GGA-PBE gives alpha-PbO2-type GeO$_{2}$ a calculated direct band gap of 1.523 eV. As measured, GeO2 (rutile, P42/mnm) has a band gap of 4.68 eV (10 K, optical absorption). HSE06@PBE predicts that an atomically thin sheet of rhombohedral CdCl$_{2}$ (space group R$\bar{3}$m, No. 166) (number of layers: 5) has a calculated direct band gap of 4.955 eV. In the lab, bulk CdCl2 (R-3m) shows a band gap of 6.4 eV (single crystal, near-normal-incidence reflectance). HSE predicts that a slab cut parallel to the (010) plane of SrCl$_{2}$ (thickness ≈ 13 Å, Br substituted for the outermost Cl) has a calculated direct band gap of 5.870 eV. PBE0@PBE predicts that an atomically thin sheet of monoclinic Mo$_{2}$TeS$_{3}$ (space group Cm, No. 8) (number of layers: 2) has a calculated direct band gap of 1.824 eV.